First-principles data

r2SCAN+rVV10 gives the (100) face of wurtz-stannite AgCd2GaSe4 (#31) (outermost layer AgGaSe2, subsurface Se, from the bulk band edges) an ionization potential of 5.8 eV.

hybrid DFT (HSE06) predicts that the (10-1) face of Cs2PaF7 (#15) (outermost layer F, subsurface Cs, from the bulk band edges) has an ionization potential of 8.7 eV.

hybrid DFT (HSE06) predicts that the (121) face of ordered Ba0.8Sr0.2F2 (#87) (outermost layer F, subsurface 4 F, from the bulk band edges) has an ionization potential of 8.9 eV.

DFT (r2SCAN) gives the (01-11) surface of La3Zn3Ge2SbO14 (P321) (ending in La over 2 O, from the bulk band edges) an ionization potential of 5.2 eV.

DFT (r2SCAN) predicts that the (001) face of pekovite (SrSi2B2O8) (outermost layer 2 Si, subsurface 3 O, from the bulk band edges) has an ionization potential of 7.9 eV.

hybrid DFT (HSE06) predicts that the (110) face of AsSe2 (#12) (outermost layer As, subsurface Se, from the bulk band edges) has an ionization potential of 5.4 eV.

hybrid DFT (HSE06) predicts that the (11-1) face of Cs3NpO4(OH)2·3H2O (#15) (outermost layer H, subsurface 2 Cs, CsO2, O, OH, 2 H, O3H, H, H and O2H, from the bulk band edges) has an ionization potential of 5.8 eV.

DFT (r2SCAN) gives the (130) face of α-Zn3V2O8 (outermost layer O (out of ZnO2), subsurface O (out of VO), Zn, a half layer of O, V (out of VO), O, ZnO (out of ZnO2) and O, from the bulk band edges) an ionization potential of 8.3 eV.

hybrid DFT (HSE06) gives the (10-10) face of CaZn2F6 (#162) (outermost layer a half layer of CaF2, subsurface Zn, from the bulk band edges) an ionization potential of 9.5 eV.

DFT (r2SCAN) predicts that the (110) face of ordered Al2CSe0.5S0.5 (#82) (outermost layer Al, subsurface CS, from the bulk band edges) has an ionization potential of 5.7 eV.

r2SCAN+U gives the (100) face of Sr2CrTaO6 (#225) (outermost layer CrTaO4, subsurface Sr2O2, from the bulk band edges) an ionization potential of 5.1 eV.

r2SCAN+rVV10 gives the (001) surface of CuInGeSe4 (I-4) (ending in 2 Se over CuIn, from the bulk band edges) an ionization potential of 5.5 eV.

hybrid DFT (HSE06) predicts that the (11-20) surface of wurtzite BAs (P63mc) (ending in BAs over BAs, from the bulk band edges) has an ionization potential of 4.9 eV.

hybrid DFT (HSE06) predicts that the (001) face of Ca3CrN3 (#63) (outermost layer Ca3CrN3, subsurface Ca3CrN3, from the bulk band edges) has an ionization potential of 3.9 eV.

hybrid DFT (HSE06) predicts that the (01-12) surface of Rb2PbCr2O8 (R-3m) (ending in O over Rb, from the bulk band edges) has an ionization potential of 6.9 eV.

hybrid DFT (HSE06) predicts that the (01-12) face of ZnPtF6 (#148) (outermost layer a half layer of F, subsurface 2 F and ZnPt, from the bulk band edges) has an ionization potential of 10.3 eV.

hybrid DFT (HSE06) predicts that the (001) face of Ba2SrWO6 (#87) (outermost layer SrWO4, subsurface O, from the bulk band edges) has an ionization potential of 6.2 eV.

r2SCAN+rVV10 predicts that the (001) face of C20H26CoF8N4O10 (#2) (outermost layer F (out of CFH), subsurface F (out of FH2), a half layer of H and C2O2, from the bulk band edges) has an ionization potential of 5.2 eV.

hybrid DFT (HSE06) gives the (211) face of sodalite-type Mg4P6N12S (outermost layer a half layer of N, subsurface N, from the bulk band edges) an ionization potential of 7.2 eV.

hybrid DFT (HSE06) gives the (11-1) surface of CaNbF7 (P21/m) (ending in F over 3 F, from the bulk band edges) an ionization potential of 11.1 eV.

hybrid DFT (HSE06) gives the (010) face of WO3 (#14) (outermost layer W, subsurface O, from the bulk band edges) an ionization potential of 9.5 eV.

hybrid DFT (HSE06) gives the (100) face of Sr(NO2)2·H2O (#4) (outermost layer 2 O (out of O2H), subsurface 2 N (out of N2O), O (out of N2O), N, H (out of O2H) and 2 O, from the bulk band edges) an ionization potential of 8.2 eV.

hybrid DFT (HSE06) gives the (001) surface of K2CuNbS4 (Fddd) (ending in K over 2 S, from the bulk band edges) an ionization potential of 5.3 eV.

hybrid DFT (HSE06) gives the (01-120) face of ZnGa4As4S (#160) (outermost layer ZnGa4As4S, subsurface ZnGa4As4S, from the bulk band edges) an ionization potential of 5.4 eV.

DFT (r2SCAN) predicts that the (010) face of arsenopyrite-type RuSbTe (outermost layer SbTe, subsurface 2 Ru, from the bulk band edges) has an ionization potential of 4.9 eV.

DFT (r2SCAN) predicts that the (001) surface of Bi3NbO7 (C2221) (ending in Bi2O3 over O, from the bulk band edges) has an ionization potential of 4.8 eV.

r2SCAN+rVV10 predicts that the (131) face of Ca6Se5S (#12) (outermost layer Ca6Se5S, subsurface Ca6Se5S, from the bulk band edges) has an ionization potential of 5.0 eV.

r2SCAN+U predicts that the (100) face of BaSr2Mn2Si4O14 (#5) (outermost layer a half layer of BaMn2, subsurface 2 O, from the bulk band edges) has an ionization potential of 4.5 eV.

hybrid DFT (HSE06) gives the (0001) surface of CaCd2P2 (P-3m1) (ending in Cd over P, from the bulk band edges) an ionization potential of 4.2 eV.

r2SCAN+rVV10 gives the (100) surface of GdAgSe2 (I41md) (ending in GdAgSe2 over GdAgSe2, from the bulk band edges) an ionization potential of 4.2 eV.

hybrid DFT (HSE06) predicts that the (111) face of diamond cubic Si (#227) (outermost layer Si, subsurface Si, from the bulk band edges) has an ionization potential of 5.2 eV. When it is measured, the ionisation energy is 5.15 eV ((111) face, photoelectric threshold under flat-band conditions).

hybrid DFT (HSE06) predicts that the (131) face of YWO4 (#65) (outermost layer O, subsurface YWO2, from the bulk band edges) has an ionization potential of 4.8 eV.